Crystal, Symmetry, System, Functional, Remark, Phonon-induced electrical resistivity parallel to the basal plane at room temperature [μΩ-cm], Phonon-induced electrical resistivity in the c direction at room temperature [μΩ-cm], Electron-phonon coupling strength λ, Mean free path of electrons at room temperature [nm], expt.
GePdSc, "P-62m, #189", -, r2SCAN, -, 68.67, 32.17, 0.634, 3.223, -
Ni3P4Y2, "P-4m2, #115", -, r2SCAN, -, 28.05, 44.60, 0.322, 7.039, -
Ga2HfZn, "P4/mmm, #123", -, r2SCAN, -, 8.719, 7.836, 0.282, 16.48, -
Ta3Nb2Zn, P4/mmm, -, r2SCAN, -, 21.30, 68.33, 0.746, 3.324, -
AlCaGePd, "R3m, #160", -, r2SCAN, -, 32.86, 54.01, 0.715, 4.201, -
C3Mo2Ta, "P-6m2, #187", -, r2SCAN, -, 21.63, 60.02, 0.464, 8.058, -
CaSr3Zn2, P4mm, on the lattice of BaSr3Zn2, PBEsol, -, 25.95, 25.67, 0.268, 8.876, -
Zr2SnN, R3m, -, r2SCAN, -, 14.52, 51.33, 0.453, 7.196, -
Al3Si2Ti3Zn, "P-62m, #189", -, PBEsol, doubtful, 131.7, 128.8, 0.465, 2.840, -
InSSc2, "R3m, #160", -, r2SCAN, -, 26.71, 58.84, 0.302, 6.689, -
Ti2Si, I4/mcm, -, r2SCAN, -, 34.94, 17.66, 0.236, 8.758, -
AuCa2Zn3, "R-3m, #166", -, r2SCAN, -, 15.34, 15.91, 0.459, 8.022, -
Sc2TeS, P63/mmc, -2.4% biaxial strain in the (0001) plane, r2SCAN, -, 22.58, 42.77, 0.128, 15.99, -
Sr3YAl8, P3m1, on the lattice of Ca3YAl8, PBEsol, -, 28.77, 27.50, 0.383, 6.358, -
AlCTaTi, "P-6m2, #187", -, r2SCAN, -, 17.28, 34.72, 0.211, 10.32, -
YZr3, "P63/mmc, #194", -, PBEsol, -, 44.45, 59.01, 0.453, 5.201, -
alpha-titanium, -, -, PBEsol, -, 51.95, 49.80, 0.634, 2.541, "resistivity 45.35 μΩ cm (single crystal, in the basal plane, 273 K), resistivity 48 μΩ cm (single crystal, along c, 273 K), electron–phonon coupling constant 0.38 (hcp)"
ordered SrGa1.5Al2.5, "P-4m2, #115", -, r2SCAN, -, 17.63, 90.88, 0.355, 10.24, -
C2MoTa, "P63/mmc, #194", -, r2SCAN, -, 32.01, 79.47, 0.790, 2.759, -
AlRh3, "P4/mbm, #127", on the lattice of Pd3Al, r2SCAN, -, 26.44, 17.56, 0.396, 4.770, -
LaPd2Sb, "R-3m, #166", -, r2SCAN, -, 22.43, 57.96, 0.464, 6.567, -
Ti6Al2As, P-62m, on the lattice of Ti6Ga2As, PBEsol, -, 141.7, 24.07, 0.424, 3.035, -
ZrWGeSi3, P4mm, -, r2SCAN, -, 16.92, 34.03, 0.436, 10.16, -
Zr2CTe, P63/mmc, on the lattice of Zr2BTe, r2SCAN, -, 24.65, 34.35, 0.202, 12.72, -
AsAu, "P-3m1, #164", -, PBEsol, -, 10.49, 19.25, 0.406, 10.53, -
AlNb2W3, "R-3m, #166", on the lattice of Nb2V3Al, PBEsol, -, 13.08, 14.16, 0.295, 9.013, -
Ag5Al, "P-62m, #189", -, PBEsol, -, 5.731, 3.804, 0.235, 22.23, -
MgSrZn3, "I-4m2, #119", -, r2SCAN, -, 13.38, 15.59, 0.482, 7.534, -
ordered Hf1.5Zr0.5InC, "P3m1, #156", -, r2SCAN, -, 9.699, 53.91, 0.175, 15.47, -
CoO2Pd delafossite, -, -, r2SCAN, -, 3.230, 956.1, 0.061, 49.31, "resistivity 2 μΩ cm (delafossite, in the basal plane, 298 K), resistivity 2100 μΩ cm (delafossite, along c, 298 K)"
AgAl7Y2, "P-4m2, #115", -, r2SCAN, -, 40.38, 55.83, 0.358, 6.900, -
AuCuY, "I4mm, #107", -, r2SCAN, -, 17.47, 15.60, 0.308, 9.667, -